DFT results

[DFT-HSE06] ordered Sc0.5Ga0.5N [No. 123]: calculated band gap = 0.65 eV
[PBE+D3(BJ)] InB5N6 [No. 38] (remark: doubtful: the gap is so narrow that the bands may be inverted): mean electron effective mass = 0.69 m_e
[DFT-PBEsol] ordered InAs0.5Sb0.5 [No. 160], under uniaxial strain of -1% in the [1-100] direction: mean transverse strain = 0.323 %
[Stillinger-Weber (force field)] CdZnS2 [R3m], -1% biaxial strain in the (10-10) plane: energy relative to the unstrained cell = 2.125 meV/atom, mean in-plane stress, positive in tension = -1.561 GPa
[DFT-PBEsol] tetragonal LiYO2 [No. 141]: volume = 12.5 Å³/atom; vs expt.: LiYO2 (P21/c): volume = 12.87 Å³/atom (diffraction)
[DFT-PBEsol] ordered FeSe0.75Te0.25 [No. 25], under biaxial strain of +1% in the (001) plane (remark: doubtful): spin polarisation near the Fermi level = -39.40 %, energy relative to the unstrained cell = 1.620 meV/atom
[r2SCAN+rVV10] TlBiSe2 [No. 166]: volume = 29.5 Å³/atom
[PBE+U+D3(BJ)] ordered W0.5Mo0.5O2 [No. 187]: volume = 11.5 Å³/atom
[DFT-PBE] MnNiF4 [No. 65]: lowest optical phonon at the zone centre (negative if imaginary) = 71.01 cm⁻¹
[PET-MAD-S 1.6 (machine-learned potential)] TaNbP2 [P3m1]: formation energy = -0.19 eV/atom
[MACE-MPA-0 (machine-learned potential)] 2H-CuGaO2 [P63/mmc] (remark: doubtful: it includes the strain energy of another functional's geometry): energy relative to the P3m1 structure = -312.5 meV/atom
[DFT-PBE] In3GaN4 [P3m1], +2% biaxial strain in the (0001) plane: energy relative to the unstrained cell = 8.748 meV/atom, mean in-plane stress, positive in tension = 4.668 GPa
[LDA+U] BaZrO3 [No. 87]: mean electron effective mass = 2.60 m_e
[DFT-PBEsol] ScAl2B5P8 [No. 8]: mean electron effective mass = 0.34 m_e
[LAK] ordered NiPdGe0.5Si1.5 [No. 6]: density of states within about 0.2 eV of the Fermi level = 0.272 states/eV per atom
[PBE0] InGaS3 [No. 161], under biaxial strain of -3% in the (0001) plane: calculated smallest direct gap = 2.204 eV; vs expt.: unstrained InGaS3 (P61): band gap = 2.73 eV (imaging spectroscopic ellipsometry)
[DFT-PBEsol] ordered WGe0.5Si1.5 [No. 38], under biaxial strain of -0.8% in the (001) plane: lattice constant a = 4.531 Å, lattice constant b = 4.534 Å, lattice constant c = 7.937 Å, density = 10.68 g/cm³, mean distance to the nearest neighbour = 2.604 Å, shortest distance from W to its first shell of neighbours = 2.594 Å
[PBE+U] kirschsteinite (CaFeSiO4): largest spin moment on one atom = 3.750 μB
[DFT-PBEsol] ScNbO4 [No. 115]: calculated band gap = 1.82 eV; vs expt.: ScNbO4 (monoclinic wolframite-type, P2/c): band gap = 4.8 eV (powder, UV-vis diffuse reflectance)
[DFT-PBE] PdNi3 [No. 225], under 3 GPa: net magnetic moment = 0.53 μB/atom; vs expt.: Ni0.75Pd0.25 (alloy, Fm-3m) at ambient pressure: saturation moment per atom = 0.59 μB
[DFT-PBE] GeBi2Te4, 2D form, ε = +2% along the shortest lattice translation, zero transverse strain (remark: doubtful): electron affinity = 4.46 eV
[MACE-MPA-0 (machine-learned potential)] ordered SrZr0.5Hf0.5O3 [No. 99]: elastic constant C44 = 36.08 GPa, Poisson's ratio (Hill average) = 0.312, longitudinal speed of sound in a polycrystal = 6.022 km/s, transverse speed of sound in a polycrystal = 3.149 km/s, elastic Debye temperature = 429.4 K
[PET-OMat-S (machine-learned potential)] wurtzite ZnTe [No. 186]: volume = 29.6 Å³/atom; vs expt.: volume = 27.59 Å³/atom (diffraction)
[DFT-PBEsol] LuAu [No. 221], in the unit cell of MgAu: mean distance to the nearest neighbour = 2.820 Å, mean distance from the Lu site to its 8 nearest neighbours = 2.820 Å
[DFT-PBE] GeSi5 [No. 38]: volume = 20.9 Å³/atom
[Stillinger-Weber (force field)] MoSSe, 2D form, uniaxial ε = +2.4% along the shortest lattice translation: energy relative to the unstrained cell = 4.999 meV/atom, uniaxial stress, positive in tension = 2.194 N/m
[HSEsol] ordered Hf0.25Ti0.75O2 [No. 65], +1.5% strain along [010], no Poisson relaxation: calculated band gap = 3.39 eV
[DFT-PBE] SbGa7PAs7 [No. 8]: density of states within about 0.4 eV of the Fermi level = 0.102 states/eV per atom
[DFT-r2SCAN] Tl2CO3 [C2/m], +1.5% biaxial strain in the (010) plane: hole mass (harmonic mean over directions) = 2.381 m_e, energy relative to the unstrained cell = 0.717 meV/atom, mean in-plane stress, positive in tension = 0.647 GPa
[CHGNet 0.3.0 (machine-learned potential)] cubic perovskite PbSnO3, under uniaxial strain of -1% in the [001] direction: volume = 14.0 Å³/atom; vs expt.: unstrained PbSnO3 (Fd-3m): volume = 15.39 Å³/atom (diffraction)
[HSE06@PBE] GeSb2Te4, sheet, +1% uniaxial strain in its plane, at right angles to a shortest lattice vector: calculated band gap = 0.60 eV
[DFT-r2SCAN] Rb5FeO4 [No. 31]: calculated gap between filled and empty bands at the mesh's k-points, which can be wider than the band gap (0 if under 0.1 eV) = 1.46 eV